When zinc-blende InSb (space group F-43m) is calculated with PBEsol, the Hill shear modulus is 20.11 GPa, the polycrystalline Young's modulus (Hill) is 52.14 GPa, the C11 is 60.52 GPa, the C12 is 33.71 GPa, the C44 is 26.40 GPa and the Poisson's ratio (Voigt–Reuss–Hill average) is 0.296. As measured, it has a shear modulus of 23 GPa (isotropic average), a Young's modulus of 61.9 GPa (zincblende, isotropic polycrystal average), a C11 of 68.47 GPa (zincblende, 298 K), a C12 of 38 GPa, a C44 of 30.2 GPa (cubic, single crystal, 298 K) and a Poisson's ratio of 0.298 (isotropic average of measured elastic constants).